Computed values

InGaN2 [R3m], +3% uniaxial strain along [0001]
functional: DFT (PBEsol)
single-crystal elastic constant C44: 57.69 GPa
strain energy per atom: 9.769 meV/atom
σ$_{uniaxial}$ (tensile > 0): 8.174 GPa
polycrystalline Poisson's ratio ν (Hill average): 0.287
speed of sound (longitudinal, polycrystalline): 6.036 km s⁻¹
transverse elastic wave velocity in the polycrystal: 3.301 km s⁻¹

cubic ZnTe [F-43m]
functional: DFT (PBEsol)
single-crystal elastic constant C44: 32.29 GPa
polycrystalline Poisson's ratio ν (Hill average): 0.299
speed of sound (longitudinal, polycrystalline): 3.830 km s⁻¹
transverse elastic wave velocity in the polycrystal: 2.050 km s⁻¹
Debye temperature from elastic constants: 224.8 K
measured: C44 = 30.8 GPa (cubic), Poisson's ratio = 0.3 (isotropic average of measured elastic constants), longitudinal speed of sound = 3.8 km/s (298 K), Debye temperature = 225 K (from low-temperature elastic constants, on a single crystal)

B1 CaSe
functional: DFT (PBE)
single-crystal elastic constant C44: 26.90 GPa
polycrystalline Poisson's ratio ν (Hill average): 0.225
speed of sound (longitudinal, polycrystalline): 4.936 km s⁻¹
transverse elastic wave velocity in the polycrystal: 2.942 km s⁻¹
Debye temperature from elastic constants: 325.4 K

trigonal HgZn$_2$S$_2$Te [P3m1]
functional: Stillinger-Weber (force field)
single-crystal elastic constant C44: 25.88 GPa
polycrystalline Poisson's ratio ν (Hill average): 0.333
speed of sound (longitudinal, polycrystalline): 4.654 km s⁻¹
transverse elastic wave velocity in the polycrystal: 2.328 km s⁻¹
Debye temperature from elastic constants: 267.6 K

tetragonal TiAgMoAl$_5$ [P4/mmm]
functional: PET-OMat-S (machine-learned potential)
single-crystal elastic constant C44: 80.01 GPa
polycrystalline Poisson's ratio ν (Hill average): 0.268
speed of sound (longitudinal, polycrystalline): 6.354 km s⁻¹
transverse elastic wave velocity in the polycrystal: 3.575 km s⁻¹
Debye temperature from elastic constants: 472.2 K

hexagonal HfB$_2$
functional: PET-OMAD-S (machine-learned potential)
single-crystal elastic constant C44: 221.1 GPa
frequency of the highest optical mode at Γ in the computed cell: 762.3 cm⁻¹
polycrystalline Poisson's ratio ν (Hill average): 0.148
speed of sound (longitudinal, polycrystalline): 6.656 km s⁻¹
transverse elastic wave velocity in the polycrystal: 4.279 km s⁻¹
Debye temperature from elastic constants: 654.6 K
measured: Poisson's ratio = 0.12 (AlB2 type), Debye temperature = 499 K (calorimetric, low-temperature heat capacity)

scheelite-type PbWO$_4$
functional: PET-OMAD-S (machine-learned potential)
single-crystal elastic constant C44: 21.61 GPa
polycrystalline Poisson's ratio ν (Hill average): 0.352
speed of sound (longitudinal, polycrystalline): 3.448 km s⁻¹
transverse elastic wave velocity in the polycrystal: 1.648 km s⁻¹
Debye temperature from elastic constants: 224.5 K

hcp Y
functional: MEAM (force field)
single-crystal elastic constant C44: 21.73 GPa
polycrystalline Poisson's ratio ν (Hill average): 0.281
speed of sound (longitudinal, polycrystalline): 4.125 km s⁻¹
transverse elastic wave velocity in the polycrystal: 2.278 km s⁻¹
Debye temperature from elastic constants: 235.2 K
measured: C44 = 24.31 GPa (hcp, single crystal, 300 K, adiabatic), Poisson's ratio = 0.244 (single crystal, Hill average of measured single-crystal constants), longitudinal speed of sound = 4280 m/s, or 4.28 km/s (α), transverse speed of sound = 2.52 km/s, Debye temperature = 218 K

tetragonal Cu$_3$AsS$_4$
functional: PET-MAD-S 1.6 (machine-learned potential)
single-crystal elastic constant C44: 46.63 GPa
polycrystalline Poisson's ratio ν (Hill average): 0.320
speed of sound (longitudinal, polycrystalline): 5.227 km s⁻¹
transverse elastic wave velocity in the polycrystal: 2.689 km s⁻¹
Debye temperature from elastic constants: 341.1 K
measured: Cu3AsS4 (phase not stated): longitudinal speed of sound = 5.5 km/s (298 K, ultrasound), transverse speed of sound = 3.3 km/s (298 K, ultrasound)

tetragonal SrC$_2$
functional: DFT (PBEsol)
single-crystal elastic constant C44: -3.41 GPa

tetragonal RuNiSi$_2$ [P4/mmm]
functional: PET-OMat-S (machine-learned potential)
single-crystal elastic constant C44: 71.73 GPa
polycrystalline Poisson's ratio ν (Hill average): 0.357
speed of sound (longitudinal, polycrystalline): 6.300 km s⁻¹
transverse elastic wave velocity in the polycrystal: 2.971 km s⁻¹
Debye temperature from elastic constants: 434.6 K

trigonal V$_2$C [P-3m1]
functional: PET-OMAD-S (machine-learned potential)
single-crystal elastic constant C44: 55.60 GPa
polycrystalline Poisson's ratio ν (Hill average): 0.320
speed of sound (longitudinal, polycrystalline): 7.513 km s⁻¹
transverse elastic wave velocity in the polycrystal: 3.865 km s⁻¹
Debye temperature from elastic constants: 587.3 K
measured: VC0.5 (alloy, orthorhombic, Pbcn): Debye temperature = 490 K (calorimetric)

BeZnSeTe [P3m1]
functional: PET-OMat-S+D3(BJ) (machine-learned potential)
single-crystal elastic constant C44: 24.69 GPa
polycrystalline Poisson's ratio ν (Hill average): 0.281
speed of sound (longitudinal, polycrystalline): 4.458 km s⁻¹
transverse elastic wave velocity in the polycrystal: 2.460 km s⁻¹
Debye temperature from elastic constants: 290.5 K

niccolite (NiAs)
functional: PET-OMAD-S (machine-learned potential)
single-crystal elastic constant C44: 53.21 GPa
polycrystalline Poisson's ratio ν (Hill average): 0.364
speed of sound (longitudinal, polycrystalline): 5.019 km s⁻¹
transverse elastic wave velocity in the polycrystal: 2.320 km s⁻¹
Debye temperature from elastic constants: 323.1 K

epsilon-TiH$_2$, pressurized to 6 GPa
functional: PET-OMAD-S (machine-learned potential)
single-crystal elastic constant C44: 28.69 GPa
polycrystalline Poisson's ratio ν (Hill average): 0.431
speed of sound (longitudinal, polycrystalline): 7.016 km s⁻¹
transverse elastic wave velocity in the polycrystal: 2.436 km s⁻¹
Debye temperature from elastic constants: 437.5 K

HfRuN [P3m1]
functional: MACE-MPA-0 (machine-learned potential)
single-crystal elastic constant C44: 39.57 GPa
polycrystalline Poisson's ratio ν (Hill average): 0.350
speed of sound (longitudinal, polycrystalline): 4.106 km s⁻¹
transverse elastic wave velocity in the polycrystal: 1.974 km s⁻¹
Debye temperature from elastic constants: 279.1 K